Simulation summary

At the rev-vdW-DF2 level, trigonal Sc$_{2}$CuGeO$_{5}$ in P3m1, no. 156 shows a volume of 12.1 Å³ per atom.
At the r²SCAN+D3(BJ) level, monoclinic C$_{26}$H$_{16}$O$_{2}$ in P2$_{1}$/c, no. 14 (external pressure of 1 GPa) shows a volume of 8.9 Å³ per atom. When C26H16O2 (P21/c) at ambient pressure is measured, the volume is 10.26 Å³/atom (296 K, diffraction).
At the WC level, cubic YAgCuPb in F$\bar{4}$3m, no. 216 shows a volume of 20.2 Å³ per atom.
According to PET-OMat-S (machine-learned potential), In6GaAs6Sb in R3m (+2.4% biaxial strain in the (0001) plane) has a volume of 30.9 Å³ per atom.
At the PET-OMat-S (machine-learned potential) level, trigonal Ti$_{5}$Cu$_{3}$Co$_{2}$ in P3m1, no. 156 shows a volume of 14.3 Å³ per atom.
At the DFT-PBEsol level, wurtzite ZnS in P6$_{3}$mc, no. 186 ((11$\bar{2}$0) plane strained biaxially by -3%) shows a volume of 18.6 Å³ per atom. Experiment gives unstrained ZnS (P63mc) a volume of 19.81 Å³/atom (diffraction).
According to DFT-r2SCAN, orthorhombic K$_{2}$CuAgHf$_{2}$S$_{6}$ in Amm2, no. 38 has a volume of 22.0 Å³ per atom.
According to r²SCAN+rVV10, tetragonal Ga$_{3}$SbAs$_{2}$ in I$\bar{4}$m2, no. 119 has a volume of 24.5 Å³ per atom.
At the vdW-DF-C09 level, trigonal HfZrVS$_{6}$ in P312, no. 149 shows a volume of 19.8 Å³ per atom.
According to DFT-r2SCAN, monoclinic BaAgNiAl$_{5}$ in C2/m, no. 12 (ε_[010] = +1.5%, uniaxial) has a volume of 19.6 Å³ per atom.
According to SG4, rhombohedral Sr$_{3}$Nb$_{2}$O$_{8}$ in R$\bar{3}$m, no. 166 has a volume of 15.5 Å³ per atom.
At the DFT-PBEsol level, RuIr8 in I4/mmm (-3% uniaxial strain along [100]) shows a volume of 13.8 Å³ per atom.
According to DFT-PBEsol, orthorhombic Ta$_{3}$AgAu in Fmm2, no. 42 (chemically ordered, Fmm2) has a volume of 17.2 Å³ per atom.
According to DFT-r2SCAN, tetragonal Pd$_{8}$In in I4/mmm, no. 139 has a volume of 15.4 Å³ per atom.
At the DFT-r2SCAN level, cubic LaHg$_{2}$Zn in Fm$\bar{3}$m, no. 225 shows a volume of 24.1 Å³ per atom.
At the LAK level, A15 Mo3Pt in Pm-3n (at 5 GPa) shows a volume of 15.8 Å³ per atom. As measured, Mo3Pt (Pm-3n) at ambient pressure has a volume of 15.50 Å³/atom (diffraction).
According to PET-MAD-S 1.6 (machine-learned potential), Ir3Rh3Pt2Al8 in C2/m (remark: doubtful: it relaxed to a cell whose proportions differ from the given one's by over 8%) has a volume of 13.7 Å³ per atom.
At the DFT-PBEsol level, V10MnCuSi4 in I-42m shows a volume of 12.3 Å³ per atom.
According to DFT-r2SCAN, orthorhombic Sr$_{4}$TiCoO$_{8}$ in Cmmm, no. 65 has a volume of 13.1 Å³ per atom.
At the DFT-r2SCAN level, monoclinic Fe$_{5}$CoNi in Cm, no. 8 ((100) plane strained biaxially by -4.5%) shows a volume of 11.2 Å³ per atom.
At the rev-vdW-DF2 level, monoclinic ZrPt$_{2}$SSe$_{5}$ in Cm, no. 8 shows a volume of 22.2 Å³ per atom.
According to PET-OMat-S (machine-learned potential), Pd2Ge3 in P63/mmc has a volume of 18.3 Å³ per atom.
According to DFT-PBEsol, monoclinic YBiCu2Te4 in P2/m, No. 10 has a volume of 27.6 Å³ per atom.
At the DFT-PBEsol level, Na3Ba3As2Bi in P-62m shows a volume of 31.4 Å³ per atom.
At the PET-OMat-S (machine-learned potential) level, Zn3SiGe2C3S3 in P31m (P31m order with 33% unlike pairs) shows a volume of 15.1 Å³ per atom.
According to DFT-PBEsol, Ag2Ta2Se5S in Cm (-1% uniaxial strain along [010]) has a volume of 20.1 Å³ per atom.
According to WC, hexagonal NbB$_{2}$ ((10$\bar{1}$0) plane strained biaxially by +3.6%) has a volume of 9.6 Å³ per atom.
At the DFT-r2SCAN level, cubic YScZnIn in P$\bar{4}$3m, no. 215 shows a volume of 22.5 Å³ per atom.
At the PET-OMat-S (machine-learned potential) level, cubic Tl$_{2}$RhF$_{6}$ in Fm$\bar{3}$m, no. 225 shows a volume of 18.5 Å³ per atom.
At the rSCAN level, tetragonal MoCuAl$_{2}$ in P4/mmm, no. 123 ((100) plane strained biaxially by -1.2%) shows a volume of 13.8 Å³ per atom.
According to DFT-r2SCAN, BaYLiTe3 in P21/m has a volume of 34.1 Å³ per atom.
At the SevenNet-0 (machine-learned potential) level, tetragonal CaLaNi$_{4}$As$_{4}$ in P4/mmm, no. 123 shows a volume of 17.1 Å³ per atom.